When Mg3CdSb8 (space group C222, orthorhombic) is calculated with AMSET without the carriers' screening of phonons (r2SCAN's bands fitted to HSE06's, with spin-orbit coupling), the AMSET-predicted Seebeck coefficient α at n_h = 10¹⁹ cm⁻³ and T = 600 K is 457 μV/K and the polar optical phonon scattering rate of holes in the pure crystal at 600 K is 63.0 per ps.
When BiTa3S6 (space group P6_3/mcm, hexagonal) is calculated with r2SCAN, the atomic volume is 20.8 Å3/atom.
We ran r2SCAN+U on CuO (space group P6_222, hexagonal) and found that its atomic volume is 9.8 Å3/atom. Measurements on CuO (C2/c) find a volume of 9.85 Å³/atom (diffraction).
We ran G0W0 from r2SCAN (with r2SCAN's spin-orbit coupling added) on HgWSe2 (space group P-6m2, hexagonal) and found that its calculated E_g^dir (G0W0+SOC) is 1.29 eV and its calculated energy of the minimum direct gap above E_g in G₀W₀ with SO coupling is 0.15 eV.
We ran r2SCAN on LiLu2AgMg8S12 (space group P1, triclinic) and found that its bulk elastic modulus is 76 GPa.
We ran r2SCAN+rVV10 on In4Te2S (space group Pnnm, orthorhombic) and found that its bulk elastic modulus is 32 GPa.
We ran HSEsol on Sn2P2S6 (space group Cmc21) and found that its calculated smallest direct gap is 1.56 eV, its calculated SOC-corrected band gap is 1.49 eV, its ρ_calc is 3.21 g/cm3 and its energy relative to the most stable decomposition products is 57 meV/atom. Experiment gives Sn2P2S6 (monoclinic, second modification) a density of 3.6 g/cm³.
We ran Boltzmann equation in r2SCAN on Ag2PdO3 (space group R3c, rhombohedral) (temperature: 300) and found that its directionally averaged lattice thermal conductivity κ_L at 300 K from the r2SCAN phonon BTE is 2.68 W/m·K, its lowest principal lattice thermal conductivity at 300 K from the phonon Boltzmann equation with r2SCAN force constants is 2.62 W/m·K, its κ_ph anisotropy ratio (max/min, 300 K, r2SCAN-BTE) is 1.07, its ⟨Γ/ω⟩ (phonon BTE, r2SCAN, 300 K) is 1.97 % and its off-diagonal share of the lattice thermal conductivity at 300 K from r2SCAN Boltzmann transport is 10.34 %.
We ran r2SCAN+rVV10, from the optical spectrum on PtTe5 (space group C2/m, monoclinic) and found that its ħω_p (Drude) is 4.66 eV.
We ran r2SCAN+rVV10 on a (101)-oriented surface of Sn2TeSe (space group P2_1, monoclinic) and found that its surface energy γ is 0.33 J/m^2.
When In4GaP5 (space group I-4, tetragonal) is calculated with ensemble Monte Carlo (on r2SCAN's valleys corrected by HSE06), the drop in electron drift velocity from its peak to its value at twice the peak field is 35 %, the peak electron drift velocity is 2.38 10⁷ cm/s, the field strength at which the electron drift velocity rises to 90% of its maximum is 9.0 kV/cm, the Monte Carlo electron mobility along the field is 4300 cm2/V·s, the electron peak-velocity field is 12 kV/cm and the average energy per electron in an electric field of 100 kV/cm is 0.842 eV.
We ran r2SCAN on LiHoMgWN4 (space group P2_1/c, monoclinic) and found that its ρ_calc is 6.73 g/cm3 and its energy relative to the most stable decomposition products is 42 meV/atom.
When Co2Cu (space group Immm, orthorhombic) is calculated with r2SCAN, the maximum local moment m_max is 1.94 μB, the volume magnetization μ_0M is 1.30 T, the absolute DOS spin polarization at E_F is 58 % and the E(lowest non-FM order) − E(FM) is 157 meV per magnetic atom.
We ran r2SCAN on a (101)-oriented surface of AlRe3O12 (space group C2/c, monoclinic) (remark: perhaps lowered by a distortion) and found that its surface energy γ is 0.31 J/m^2.
When Sc5GeTe4 (space group I4/m, tetragonal) is calculated with r2SCAN, the atomic volume is 24.7 Å3/atom.
When AcTaO4 (space group P2_1/c, monoclinic) is calculated with r2SCAN, the bulk elastic modulus is 130 GPa.